Computed values

LAK run on AgAuTe4 in P2/c finished: compression modulus = 27 GPa [experiment: bulk modulus = 41.1 GPa (low-pressure monoclinic P2/c, single crystal, 300 K, high-pressure XRD)]
r²SCAN run on jamesonite (Pb4FeSb6S14) finished: mean atomic volume = 25.0 Å³/atom [experiment: volume = 24.27 Å³/atom (296 K, diffraction)]
rVV10 run on orthorhombic Sb2Se3 (remark: without LO-TO splitting) finished: highest phonon wavenumber at q = 0 (without LO–TO splitting) = 205 cm⁻¹ [experiment: highest zone-centre phonon = 213.3 cm⁻¹ (orthorhombic Pbnm, single crystal, Raman spectroscopy)]
r2SCAN+D3 run on FeB-type MnB in Pnma finished: magnetic moment = 1.03 μ_B/atom [experiment: saturation moment per atom = 0.96 μB (0 K)]
r²SCAN run on Ruddlesden-Popper Sr2TiO4 in I4/mmm finished: static dielectric constant κ = 59.7 [experiment: static permittivity = 42 (polycrystal, microwave dielectric measurement)]
GGA-PBEsol run on β-MgMoO4 in C2/m finished: lattice parameter a = 10.294 angstrom, lattice parameter b = 9.289 angstrom, lattice constant c = 7.045 angstrom, angle β between lattice vectors a and c = 107.03 °
optB88-vdW run on ilmenite NaBiO3 in R-3 finished: lattice parameter a = 5.657 angstrom, lattice constant c = 15.878 angstrom [experiment: a = 5.567, c = 15.989 Å (ilmenite, powder neutron diffraction)]
optB88-vdW run on Pb7O4(BO3)Br3 in C2/c finished: lattice parameter a = 16.394 angstrom, lattice parameter b = 9.017 angstrom, lattice constant c = 21.491 angstrom, angle β between lattice vectors a and c = 97.18 °
optB86b-vdW run on KOs2O6 in Fd-3m finished: enthalpy of formation = -1.33 eV atom⁻¹
PET-OMat (a learned potential that was trained on PBE), at its own relaxed structure and not DFT's run on PbB4O7 in Pmn21 finished: mean atomic volume = 8.8 Å³/atom [experiment: volume = 8.58 Å³/atom (293 K, diffraction)]
r2SCANh run on Al2SiO4(OH)2 in Pnma finished: lattice parameter a = 8.935 angstrom, lattice parameter b = 8.507 angstrom, lattice constant c = 4.659 angstrom
MACE-MPA-0 (a learned potential that was trained on PBE), at its own relaxed structure and not DFT's run on ottemannite Sn2S3 in Pnma finished: mean atomic volume = 25.3 Å³/atom [experiment: volume = 23.34 Å³/atom (diffraction)]
HSE run on B1 RbCl finished: T_Debye = 171 K [experiment: Debye temperature = 165 K (calorimetric, low-temperature limit)]
revPBE+D3 run on Magnéli phase Ti4O7 finished: mean atomic volume = 10.5 Å³/atom [experiment: volume = 10.56 Å³/atom (diffraction)]
HSE06 with spin-orbit coupling run on Tl4Nb2S11 in P-1, on the r2SCAN+rVV10 structure finished: calculated minimum direct band gap = 1.86 eV
rev-vdW-DF2 run on CuCd(SeO3)2 in P21/c finished: calculated energy gap = 0.86 eV
B3LYP run on alpha-KHF2 in I4/mcm (remark: the highest of several in any direction) finished: LO phonon frequency at Γ = 1665 cm⁻¹
r²SCAN run on ilmenite-type MnTiO3 finished: calculated minimum direct band gap = 1.99 eV
HSE06+D3 run on FeSi2 in Cmce finished: calculated minimum direct band gap = 1.87 eV [experiment: smallest direct gap = 0.83 eV]
r2SCAN0 run on Ba4Cu3Ge20 clathrate finished: enthalpy of formation = -0.31 eV atom⁻¹
GGA-PBE run on B2 NiGa finished: lattice parameter a = 2.918 angstrom [experiment: a = 2.879 Å (β, CsCl type)]
AM05 run on zinc-blende GaSb finished: second-order elastic constant C33 = 79.4 GPa, second-order elastic constant C44 = 40.0 GPa, second-order elastic constant C66 = 40.0 GPa [experiment: C44 = 43.2 GPa (300 K)]
BEEF-vdW, with its ensemble's spread run on YAu2 in I4/mmm finished: enthalpy of formation = -0.86 eV atom⁻¹ [experiment: formation enthalpy = -253.8 kJ/mol, or -0.8768 eV/atom (high-temperature direct synthesis calorimetry)]
HSE06+D3 run on Fe2VSn in Fm-3m finished: mean atomic volume = 13.5 Å³/atom [experiment: volume = 13.23 Å³/atom (diffraction)]